## ScBaN₃ (Pm3̄m, no. 221)
HISS results
calculated band gap: 0.00 eV

## Hf₂B (R3̄m, no. 166)
DFT (PBEsol) results
calculated band gap: 0.00 eV

## LiNbO3-type zinc metagermanate (R3c, no. 161)
rigid-ion Morse (force field) results
mean atomic volume: 9.4 Å^3/atom

## Ru₃V (Pm3̄m, no. 221)
DFT-LDA results
calculated band gap: 0.00 eV

## Mn₂SSe₂, sheet, bilayer, 180° twist, Se on top of Se
r2SCAN+rVV10 results
net magnetic moment μ: 1.60 μ_B/atom

## Cu₃Pt (R3̄m, no. 166)
DFT (PBEsol) results
ΔHf: -0.06 eV atom⁻¹
measured: Cu3Pt (Pm-3m): formation enthalpy = -43.2 kJ/mol

## Pd₂VTa₅ (P4̄m2, no. 115)
DFT (PBEsol) results
mean atomic volume: 16.4 Å^3/atom

## MgCaSrBa (Pmm2, no. 25), periodic 3/3 multilayer
OFR2 results
mean atomic volume: 43.8 Å^3/atom

## LuSe (P63/mmc)
MS-PBEl results
remark: doubtful: it includes the strain energy of another functional's geometry
ΔHf: -1.55 eV atom⁻¹

## CuNiLaNaAs₂ (P3m1, no. 156), periodic 1/1 multilayer
HSE06 hybrid DFT results
mean atomic volume: 20.5 Å^3/atom

## In₄SbAs₂P (Cm, no. 8), periodic 1/1 multilayer
DFT (PBEsol) results
ΔHf: -0.13 eV atom⁻¹

## Ga₃AgP₂Se₂ (P4̄m2, no. 115)
PET-MAD-S 1.6 (machine-learned potential) results
C44: 27.82 GPa
highest Γ-point phonon frequency of the simulation cell: 366.5 1/cm
ν (Hill average): 0.309
polycrystalline longitudinal sound velocity: 4.525 km s⁻¹
S-wave velocity of the polycrystalline material: 2.377 km s⁻¹
Debye temperature derived from elastic moduli: 280.6 K

## lanthanum lutetium oxide (P2/c, no. 13), periodic 2/2 multilayer
DFT (PBEsol) results
average electronic part of the relative permittivity: 4.814
n∞ (orientational average): 2.194

## TiZrHf₂N₂ (Pm, no. 6), periodic 1/1 multilayer
r2SCAN meta-GGA results
ΔHf: -1.34 eV atom⁻¹

## HfZrGe2 (Pmc21), 2 + 2 superlattice
HSE06 hybrid DFT results
mean atomic volume: 18.4 Å^3/atom

## TaPd (P4/nmm)
PET-MAD-S 1.6 (machine-learned potential) results
ΔHf: -0.37 eV atom⁻¹

## Cr₂V (I4/mmm, no. 139)
r2SCAN meta-GGA results
mean atomic volume: 11.8 Å^3/atom

## K₂LuLaF₈ (P4/mmm, no. 123), periodic 1/1 multilayer
SevenNet-l3i5 (machine-learned potential) results
mean atomic volume: 16.3 Å^3/atom

## Ga₂Al₂Co₃Mn (P4/mmm, no. 123), periodic 4/4 multilayer
DFT (PBEsol) results
near-Fermi-level density of states (DOS, window half-width ≈ 0.4 eV): 0.532 states/eV per atom
spin polarization near EF: -5.59 %
largest local magnetic moment (spin contribution): 2.115 Bohr magnetons
MAE per atom (> 0 for easy axis): 0.059 meV/atom
magnetocrystalline anisotropy energy density (positive for an easy axis): 0.815 MJ/m³
orbital contribution to the magnetic moment of the most magnetic element: 0.030 Bohr magnetons

## HgAuAgLi₂Hf (Pc, no. 7), periodic 2/2 multilayer
HSE06 hybrid DFT results
mean atomic volume: 18.1 Å^3/atom

## gallium orthovanadate (P2/c, no. 13)
BEEF-vdW results
ΔHf: -2.07 eV atom⁻¹

## Pd₃Pt₂Co₂Fe (P4/nmm, no. 129), periodic 2/2 multilayer
SOGGA results
net magnetic moment μ: 1.00 μ_B/atom

## Ni₂IrCoV₂Si₆ (Pm, no. 6), periodic 1/1 multilayer
HSE06 hybrid DFT results
ΔHf: -0.44 eV atom⁻¹

## ScZrLaSi (Amm2, no. 38), periodic 1/1 multilayer
HISS results
near-Fermi-level density of states (DOS, window half-width ≈ 0.4 eV): 0.831 states/eV per atom

## Ga₂AuFe (Pmma, no. 51)
DFT (PBEsol) results
density ρ: 11.16 g/cm³
mean nearest-neighbor separation: 2.500 angstrom
cell length a: 6.224 angstrom
b lattice parameter: 2.784 angstrom
c lattice constant: 6.735 angstrom
mean Fe–neighbor distance (12 nearest neighbors): 2.647 angstrom

## Co2NiPdSi4 (P1), 1 + 1 superlattice
PET-OMat-S (machine-learned potential) results
Hill shear modulus: 64.86 GPa
Hill Young's modulus EH: 174.8 GPa
highest Γ-point phonon frequency of the simulation cell: 383.3 1/cm
ν (Hill average): 0.348
polycrystalline longitudinal sound velocity: 6.335 km s⁻¹
S-wave velocity of the polycrystalline material: 3.062 km s⁻¹

## magnesium methanide (Fm3̄m, no. 225)
r2SCAN meta-GGA results
ΔHf: 0.13 eV atom⁻¹

## AlB2-type niobium diboride
WC+SOC results
near-Fermi-level density of states (DOS, window half-width ≈ 0.4 eV): 0.348 states/eV per atom

## Fe₃Mn (P4/mmm, no. 123)
r2SCAN meta-GGA results
near-Fermi-level density of states (DOS, window half-width ≈ 0.4 eV): 0.630 states/eV per atom
spin polarization near EF: 21.76 %
largest local magnetic moment (spin contribution): 2.571 Bohr magnetons

## SnHgSrBa (P4/mmm, no. 123), periodic 2/2 multilayer
HSE06 hybrid DFT results
near-Fermi-level density of states (DOS, window half-width ≈ 0.4 eV): 0.342 states/eV per atom

## ZrSnS4 (C2/m)
r2SCAN+D3(BJ) results
absorption edge at α = 10 μm⁻¹: 1.908 eV
optical reflectance for 589 nm light: 33.06 %
optical constant n at 589 nm: 3.491
k at 589 nm: 0.831
optical constant n at 193 nm: 2.455
k at 193 nm: 2.288

## iron dichloride, sheet, bilayer, parallel stacking, Cl above subsurface Cl
rev-vdW-DF2 results
net magnetic moment μ: 1.33 μ_B/atom